HSE06 run on GaBAs2 (Fmm2) finished: computed widest gap near the Fermi level = 1.303 eV, computed gap between filled and empty levels = 1.303 eV
HSE06+D3(BJ) run on H2VSeO5 (P-1, No. 2), point defect Sb_Se, 1 in 4 (remark: doubtful) finished: computed widest gap near the Fermi level = 1.440 eV
HSE06 run on MgGa2HfO6 (R3, No. 146), point defect v_O (q = 0) (site 2 of 2), 40-atom cell finished: computed widest gap near the Fermi level = 4.028 eV, computed gap between filled and empty levels = 4.028 eV
r²SCAN+D3(BJ)-ATM run on Sc3InAl2N6 (Pm, No. 6), point defect Ti_Sc (site 2 of 3), 1 in 6 finished: computed widest gap near the Fermi level = 1.170 eV, computed gap between filled and empty levels = 0.000 eV
HSE06 run on monocalcium aluminate (P2_1/m, No. 11), point defect Nb_Ca, 1 in 4 finished: computed widest gap near the Fermi level = 3.606 eV, computed gap between filled and empty levels = 1.675 eV, net spin moment of the cell = 1 μB, largest spin moment on one atom = 0.604 μB
HSE06 run on Na4RuH6 (R-3c, No. 167), point defect Ir_Ru, 1 in 4 finished: computed widest gap near the Fermi level = 2.912 eV, computed gap between filled and empty levels = 0.000 eV
HSE06 run on stannite Cu2CdSiTe4, point defect Hf_Cd, 1 in 4 finished: computed widest gap near the Fermi level = 0.394 eV, computed gap between filled and empty levels = 0.000 eV, largest spin moment on one atom = 0.000 μB
PBEsol run on NaCaIrH6 (F-43m) finished: computed widest gap near the Fermi level = 3.305 eV, computed gap between filled and empty levels = 3.305 eV
HSE06 run on CdZn2Te3 (P3m1, No. 156) finished: computed widest gap near the Fermi level = 1.718 eV, computed gap between filled and empty levels = 1.718 eV
HSE06 run on Cr2CoGaO6 (R3, No. 146), point defect Ni_Co, 14.3% Ni (remark: doubtful) finished: computed widest gap near the Fermi level = 1.449 eV, computed gap between filled and empty levels = 1.297 eV, net spin moment of the cell = 39 μB, largest spin moment on one atom = 2.882 μB
DD-r²SCANH run on LiCuAl2Se4 (I-42m, No. 121), point defect Ge_Al, 1 in 8 (remark: doubtful) finished: computed widest gap near the Fermi level = 0.459 eV, net spin moment of the cell = 0.500 μB, largest spin moment on one atom = 0.088 μB
HLE17 run on cadmium diarsenide (Pna2_1, No. 33), point defect v_As (q = 0) (site 1 of 2), 24-atom cell finished: computed widest gap near the Fermi level = 0.640 eV, computed gap between filled and empty levels = 0.000 eV [experiment: undoped CdAs2 (I4122): band gap = 1.0 eV (298 K)]
PBEsol run on RbNaZnS2 (C2/c, No. 15), point defect v_S (q = 0), 30-atom cell finished: computed widest gap near the Fermi level = 1.638 eV, computed gap between filled and empty levels = 1.638 eV
PBEsol run on La3YO6 (P-6m2, No. 187), point defect Y_La (q = 0) (site 2 of 3), 30-atom cell finished: computed widest gap near the Fermi level = 1.461 eV, computed gap between filled and empty levels = 1.461 eV
r²SCAN+D3(BJ) run on ilmenite-type magnesium metagermanate (R-3, No. 148), point defect Na_Mg, 1 in 8 finished: computed widest gap near the Fermi level = 4.774 eV, computed gap between filled and empty levels = 0.000 eV [experiment: undoped MgGeO3 (Pbca): optical gap = 5.68 eV (polycrystal, 295 K, diffuse reflectance)]
HISS run on palladium selenite, point defect Pd_Se (q = 0) in a sheet, 40-atom cell finished: computed widest gap near the Fermi level = 1.997 eV, computed gap between filled and empty levels = 1.997 eV